formula & symmetry & case & method & result & expt. \\
\hline
GaAuSc & P-6m2 & - & DFT-r2SCAN & lattice constant a 4.400 angstrom; c-axis lattice parameter 3.282 angstrom; density 9.408 g/cm³; average nearest-neighbor distance 2.701 angstrom; minimum pair distance r_min around Au sites 2.540 angstrom & - \\
Cr5V3 & P4/mmm & - & DFT-r2SCAN & lattice constant a 2.868 angstrom; c-axis lattice parameter 11.56 angstrom; density 7.206 g/cm³; average nearest-neighbor distance 2.464 angstrom & - \\
CaCdOS & P63mc & +1% uniaxial strain along [0001] & DFT-HSE06 & lattice constant a 3.839 angstrom; c-axis lattice parameter 12.43 angstrom; density 4.197 g/cm³; average nearest-neighbor distance 2.289 angstrom; shortest Ca–neighbor distance in the first coordination shell 2.340 angstrom; longest Ca bond length in the first coordination shell 2.340 angstrom & - \\
open-framework Si (Si24) & - & uniaxial strain ε = +0.8% along [001] & DFT-HSE06 & lattice constant a 3.817 angstrom; unit cell dimension b 10.67 angstrom; c-axis lattice parameter 12.77 angstrom; density 2.152 g/cm³; average nearest-neighbor distance 2.338 angstrom; shortest Si–neighbor distance in the first coordination shell 2.332 angstrom & Si (Cmcm): a = 3.815, b = 10.684, c = 12.628 Å (single crystal, 100 K, single-crystal X-ray diffraction, on the paper's own axes); unstrained Si (Si24, Cmcm): density = 2.163 g/cm³ \\
In2Au2Sb & P3m1 & at p = 2 GPa & DFT-r2SCAN & lattice constant a 4.419 angstrom; c-axis lattice parameter 7.043 angstrom; density 10.39 g/cm³; average nearest-neighbor distance 2.812 angstrom; shortest Au–neighbor distance in the first coordination shell 2.723 angstrom; longest Au bond length in the first coordination shell 2.913 angstrom & - \\
Ga2InTeSe2 & P3m1 & at p = 1 GPa & HSE06+D3 & lattice constant a 3.929 angstrom; c-axis lattice parameter 24.57 angstrom; density 5.457 g/cm³; average nearest-neighbor distance 2.557 angstrom; shortest Se–neighbor distance in the first coordination shell 2.506 angstrom; longest Se bond length in the first coordination shell 2.611 angstrom & - \\
PtSnZrS6 & P3m1 & - & HSE06+D3 & lattice constant a 3.605 angstrom; c-axis lattice parameter 17.30 angstrom; density 5.095 g/cm³; average nearest-neighbor distance 2.493 angstrom; shortest Sn–neighbor distance in the first coordination shell 2.545 angstrom; longest Sn bond length in the first coordination shell 2.546 angstrom & - \\
VSc2AsO8 & Amm2 & +2.25% (001) biaxial strain & DFT-HSE06 & lattice constant a 6.795 angstrom; unit cell dimension b 5.734 angstrom; c-axis lattice parameter 8.220 angstrom; density 3.564 g/cm³; average nearest-neighbor distance 1.749 angstrom; shortest O–neighbor distance in the first coordination shell 1.649 angstrom & - \\
C9H5N & P-1 & at p = 1 GPa & r²SCAN+D3(BJ) & lattice constant a 3.629 angstrom; unit cell dimension b 8.560 angstrom; c-axis lattice parameter 10.10 angstrom; density 1.407 g/cm³; average nearest-neighbor distance 1.147 angstrom; shortest C–neighbor distance in the first coordination shell 1.080 angstrom & - \\
EuOI & P4/nmm & - & rev-vdW-DF2 & lattice constant a 4.003 angstrom; c-axis lattice parameter 9.152 angstrom; density 6.677 g/cm³; average nearest-neighbor distance 2.674 angstrom & a = 3.993, c = 9.186 Å \\
Co3RuGeSi3 & R3 & -1% (0001) biaxial strain & DFT-PBEsol & lattice constant a 6.289 angstrom; c-axis lattice parameter 7.997 angstrom; density 7.907 g/cm³; average nearest-neighbor distance 2.322 angstrom; shortest Co–neighbor distance in the first coordination shell 2.311 angstrom; longest Co bond length in the first coordination shell 2.851 angstrom & - \\
Pd4SrBa3Te4 & C2 & +1.5% (010) biaxial strain & DFT-r2SCAN & lattice constant a 6.631 angstrom; unit cell dimension b 16.14 angstrom; c-axis lattice parameter 6.632 angstrom; density 6.719 g/cm³; average nearest-neighbor distance 2.978 angstrom; shortest Te–neighbor distance in the first coordination shell 2.688 angstrom & - \\
RuCrV6 & Cmmm & at p = 10 GPa & DFT-r2SCAN & lattice constant a 5.842 angstrom; unit cell dimension b 8.291 angstrom; c-axis lattice parameter 4.100 angstrom; density 7.671 g/cm³; average nearest-neighbor distance 2.505 angstrom; shortest Ru–neighbor distance in the first coordination shell 2.536 angstrom & - \\
Er3Gd2Si3C & P63/mcm & - & PBE+U & lattice constant a 8.456 angstrom; c-axis lattice parameter 6.417 angstrom & - \\
Pb3SeTe2 & I4/mmm & - & DFT-PBEsol & lattice constant a 4.486 angstrom; c-axis lattice parameter 18.98 angstrom; density 8.313 g/cm³; average nearest-neighbor distance 3.108 angstrom & - \\
Fe5Ga2Al & I4/mmm & no spin & DFT-PBEsol & lattice constant a 3.945 angstrom; c-axis lattice parameter 11.41 angstrom; density 8.338 g/cm³; average nearest-neighbor distance 2.420 angstrom & - \\